Y4NiAu3 [Pmm2] was studied in the Boltzmann equation for a metal (r2SCAN, scaled by Ziman's formula, with PBEsol's spin-orbit correction), where its ρ<sub>ph</sub>(77 K) from Ziman's formula (r2SCAN, with any SOC correction) equals 6.17 uOhm cm.

The (210) surface plane of Ta<sub>3</sub>Si [#86] was studied in r2SCAN, where its E<sub>vac</sub> − E<sub>F</sub> equals 3.84 eV.

aragonite-type lead(II) carbonate was studied in HSE06+D3, where its cell volume per atom equals 13.4 Å^3/atom. In experiments on it, the volume is 13.54 Å³/atom (diffraction).

Within r2SCAN+rVV10, the (001) surface plane of AgIn<sub>2</sub>SbTe<sub>2</sub> [#119] is found to have an IP of 5.06 eV.

Hf<sub>2</sub>InN [#194] was studied in r2SCAN, where its mass density equals 12.07 g/cm3, its decomposition energy (negative if stable) equals -27 meV/atom, its cohesive energy (E<sub>coh</sub>) equals 6.17 eV per atom and its density of states at the Fermi energy equals 0.36 per eV per atom.

Within r2SCAN, the (102) surface plane of chalcopyrite silver selenogallate is found to have a surface energy γ of 0.38 J/m2.

Cu<sub>2</sub>InAlSeS<sub>3</sub> [#1] was studied in r2SCAN with the gap of HSE06, with independent particles, where its max. principal RI (λ = 1310 nm) equals 2.61.

columbite calcium metaniobate was studied in HSE06, where its lattice thermal conductivity (LTC) along the highest-LTC direction, HSE06-BTE, 600 K equals 3.22 W/(m K).

SrLaMnSbO<sub>6</sub> [#7] was studied in r2SCAN+U, where its calculated energy band gap equals 2.54 eV.

The (210) surface of FeB2 [Pnma] (no spin) was studied in PBEsol, where its surface energy γ equals 3.01 J/m2.

Sr<sub>5</sub>Nb<sub>4</sub>O<sub>15</sub> [#164] was studied in HSE06, where its calculated E<sub>g</sub> (direct) equals 4.24 eV, its calculated E<sub>g</sub> (with SOC) equals 4.16 eV, its mass density equals 5.48 g/cm3 and its decomposition energy (negative if stable) equals 15 meV/atom. In the lab, Sr5Nb4O15 (P-3c1) shows an optical gap of 4.04 eV (at an unstated temperature, from the onset of diffuse reflectance, on a powder) and a band gap of 4.04 eV (powder, diffuse reflectance onset). In the lab, Sr5Nb4O15 (phase not stated) shows a density of 5.49 g/cm³ (from XRD lattice parameters).

Within r2SCAN, MgSn<sub>2</sub>O<sub>5</sub> [#9] (temperature: 300) is found to have a κ<sub>ph</sub> ∥ c (300 K, BTE, r2SCAN) of 9.96 W/(m K).